{"formula": "orthorhombic CdCs₂Ge₃S₈", "sg": "No. 19", "xc": "revPBE+D3", "calculated least direct gap [eV]": 2.30, "expt.": "band gap = 3.38 eV (orthorhombic)"}
{"formula": "fluorite cadmium difluoride", "xc": "HSE06+D3", "calculated least direct gap [eV]": 5.81, "expt.": "smallest direct gap = 8.7 eV"}
{"formula": "tetragonal zinc antimonate", "sg": "No. 136", "xc": "hybrid DFT (HSE06)", "calculated least direct gap [eV]": 2.85, "expt.": "band gap = 3.35 eV (powder, UV-vis diffuse reflectance)"}
{"formula": "cubic caesium silver indium chloride", "xc": "PBE0", "calculated least direct gap [eV]": 3.29}
{"formula": "cadmium thiogallate (CdGa₂S₄)", "case": "on the r2SCAN structure", "xc": "DD-RSH-CAM with spin-orbit coupling", "calculated least direct gap [eV]": 3.89, "expt.": "smallest direct gap = 3.44 eV (direct, optical absorption)"}
{"formula": "perovskite potassium trifluorocuprate(II)", "sg": "No. 140", "xc": "revPBE+D3", "calculated least direct gap [eV]": 0.47}
{"formula": "ZrCl4", "sg": "P2/c", "xc": "BLYP", "remark": "it relaxed far from the starting structure", "calculated least direct gap [eV]": 3.69}
{"formula": "spinel mercury thiochromite", "xc": "HSEsol", "calculated least direct gap [eV]": 0.98, "expt.": "optical gap = 1.4 eV (spinel, 298 K)"}
{"formula": "Ag8GeS6", "sg": "Pna21", "case": "on the r2SCAN structure", "xc": "G0W0 from r2SCAN, plus r2SCAN's shift by spin-orbit coupling", "calculated least direct gap [eV]": 1.49, "expt.": "band gap = 1.39 eV (single crystal, photocurrent quantum yield spectra)"}
{"formula": "NaV2O4", "sg": "C2/c", "xc": "r2SCAN0", "calculated least direct gap [eV]": 2.24}
{"formula": "spinel cadmium iron oxide", "sg": "No. 227", "xc": "DFT (r2SCAN)", "calculated least direct gap [eV]": 1.53, "expt.": "CdFe2O4 (alloy, Fd-3m): smallest direct gap = 2.1 eV (film, 130 nm, optical absorption)"}
{"formula": "tetragonal tellurium(IV) iodide", "sg": "No. 141", "case": "on the r2SCAN+rVV10 structure", "xc": "GLLB-SC", "calculated least direct gap [eV]": 2.63}
{"formula": "BGO (bismuth orthogermanate)", "case": "on the r2SCAN structure", "xc": "mBJ", "calculated least direct gap [eV]": 5.03, "expt.": "band gap = 4.1 eV (eulytite, 298 K, approximate value)"}
{"formula": "orthorhombic VAg₂I₃O₁₁", "sg": "No. 61", "case": "on the r2SCAN+rVV10 structure", "xc": "G0W0 from r2SCAN, plus r2SCAN's shift by spin-orbit coupling", "calculated least direct gap [eV]": 2.41}
{"formula": "tarapacaite (dipotassium chromate)", "xc": "HSEsol", "calculated least direct gap [eV]": 4.68}
{"formula": "rock-salt lithium chloride", "sg": "No. 225", "case": "on the r2SCAN structure", "xc": "an optimally tuned hybrid", "calculated least direct gap [eV]": 9.88, "expt.": "band gap = 9.5 eV (approximate, exciton absorption not clearly separated, optical absorption)"}